Formula, Space group, System, Theory, Remark, Result, lab value
Ti2Ni2GeSi, P21/m, -, MACE-MPA-0 (machine-learned potential), -, volume per atom 13.7 Å³/atom, -
InTe, C2/m, "(110) surface plane, film thickness 8.3 Å", HSEsol, -, theoretical lowest direct band-gap energy E_dir 1.317 eV, "bulk InTe (I4/mcm): band gap 0.22 eV (polycrystal, optical absorption)"
Hf5Al2C3, R-3m, "Nb-on-Hf substitution (Nb_{Hf}) (site 3 of 3), 20% Nb doping", GGA-PBE, -, electronic DOS in a window of about ±0.4 eV centered on the Fermi energy 0.306 states/eV per atom, -
AlBNSb, P3m1, "(11-20) surface plane, film thickness 5.1 Å", vdW-DF-cx, doubtful: it includes the strain energy of another functional's geometry, surface energy γ 0.67 J m-2, -
Hf2ZrS4Se2, C2/m, -, PET-OMAD-S+D3(BJ) (machine-learned potential), -, arithmetic mean of the Voigt and Reuss shear moduli 31.56 GPa; aggregate Young's modulus Y (VRH) 76.68 GPa, -
TaWCN, Pmm2, "neutral N vacancy, 32-atom cell", GGA-PBE, -, average nearest-neighbor outward relaxation at the defect site 0.008 angstrom; largest displacement of a host atom 0.027 angstrom, -
PtPdGeSi, Pmc21, "(010) surface plane, film thickness 18.3 Å", r²SCAN, -, electronic DOS in a window of about ±0.2 eV centered on the Fermi energy 0.325 states/eV per atom, -
CsScCl3, Pm-3m, -, PET-MAD-S 1.6 (machine-learned potential), -, ΔEf -2.24 eV atom⁻¹, -